Computed values

At the r²SCAN+rVV10 level, ordered Tl3Te1.5S0.5 [C2/m] shows a volume of 32.3 Å³/atom. According to DFT (r2SCAN), Au2HgIn2Sn [R3m] has a volume of 24.1 Å³/atom. According to r²SCAN+rVV10, LiMoS2 [P-1] has a volume of 15.2 Å³/atom. Experimentally, it has a volume of 15.02 Å³/atom (diffraction). According to DFT (r2SCAN), AlCo5Sc12 [Immm] has a volume of 19.2 Å³/atom. At the DFT (r2SCAN) level, Ge2HN3 [Cmc2_1] shows a volume of 11.6 Å³/atom. At the DFT (r2SCAN) level, alpha-quartz BeF2 [P3121] shows a volume of 10.9 Å³/atom. As measured, BeF2 (P3121) has a volume of 11.21 Å³/atom (100 K, diffraction). According to r²SCAN+D4, Sb4Se3 [Pnma] has a volume of 33.6 Å³/atom. According to r²SCAN+rVV10, InAs [P42/mnm] has a volume of 29.6 Å³/atom. When InAs (F-43m) is measured, the volume is 27.79 Å³/atom (diffraction). At the r²SCAN+rVV10 level, Sr2SnBi2 [P4/mbm] shows a volume of 34.2 Å³/atom. At the DFT (r2SCAN) level, vanadium monoxide [Pmmn] shows a volume of 9.7 Å³/atom. In experiments on VO (Fm-3m), the volume is 8.57 Å³/atom (diffraction). At the hybrid DFT (HSE06) level, Mg2O5Te [C2/c] shows a volume of 11.1 Å³/atom. At the r²SCAN+rVV10 level, LaPdSn [P-62m] shows a volume of 23.7 Å³/atom.